Simulation summary

According to HISS, trigonal F<sub>6</sub>KLiRh(11-20) surface (space group P312, no. 149) (10.5 Å film) has an ionisation energy of 8.65 eV.
At the r2SCAN meta-GGA level, an As-for-S substitution (site 4 of 4) in a sheet of Mo<sub>4</sub>S<sub>4</sub>Se<sub>6</sub>W (12.5% As) (remark: doubtful) shows an ionisation energy of 5.83 eV.
At the DFT-LDA level, rutile stannic oxide(101) surface (5.3 Å film) shows an ionisation energy of 7.36 eV. In the lab, SnO2 (rutile, P42/mnm) shows an ionisation energy of 8.5 eV.
According to TPSS, m-lanthanum niobate(110) surface (14.6 Å film) has an ionisation energy of 5.23 eV.
At the r2SCAN meta-GGA level, a thin (110)-oriented layer of AuBa<sub>2</sub>P (about 8 Å thick (on the ordered crystal's own axes), with Bi for the outermost P) shows an ionisation energy of 3.08 eV.
According to HSEsol, a thin (110)-oriented layer of Cl<sub>3</sub>FrTl (about 8 Å thick, with F for the outermost Cl) has an ionisation energy of 6.66 eV.
According to GGA-PBEsol, gamma-caesium lead iodide(001) surface (8.8 Å film) has an ionisation energy of 5.67 eV. As measured, CsPbI3 (orthorhombic perovskite, Pnma) has an ionisation energy of 6.25 eV (film, UPS with fitted band onset).
At the HSE12+SOC level, orthorhombic BaCa<sub>3</sub>Ge<sub>2</sub>(110) surface (space group Pmc2<sub>1</sub>, no. 26) (13.0 Å film) shows an ionisation energy of 2.59 eV.
At the r2SCAN meta-GGA level, a Sb-for-P substitution (site 2 of 5) in a sheet of AsP<sub>5</sub> (1 in 25) (remark: doubtful) shows an ionisation energy of 5.21 eV.
At the r2SCAN meta-GGA level, rhombohedral HfN<sub>2</sub>Zn(11-20) surface (space group R-3m, no. 166) (13.2 Å film) shows an ionisation energy of 4.43 eV.
At the r2SCAN meta-GGA level, a two-dimensional (2D) nanosheet of monoclinic CoMn<sub>2</sub>O<sub>6</sub> (space group C2/m, no. 12) (2 layers) (remark: not the ground state) shows an ionisation energy of 8.37 eV.
At the HISS level, an As-for-S substitution (site 2 of 2) in a sheet of Mo<sub>2</sub>S<sub>2</sub>SeTe (12.5% As) (remark: doubtful) shows an ionisation energy of 5.57 eV.
According to WC, monoclinic GaO<sub>5</sub>SrTa(010) surface (space group C2/c, no. 15) (9.2 Å film) has an ionisation energy of 5.41 eV.
According to r2SCAN meta-GGA, orthorhombic CsI<sub>3</sub>Yb(001) surface (space group Pnma, no. 62) (16.6 Å film) has an ionisation energy of 3.59 eV.
At the r2SCAN meta-GGA level, monoclinic As<sub>2</sub>BK<sub>3</sub>(110) surface (space group C2/c, no. 15) (12.6 Å film) shows an ionisation energy of 2.95 eV.
At the r2SCAN+D3(BJ) level, a two-dimensional (2D) nanosheet of orthorhombic AuHS (space group Aem2, no. 39) (3 layers) shows an ionisation energy of 4.72 eV.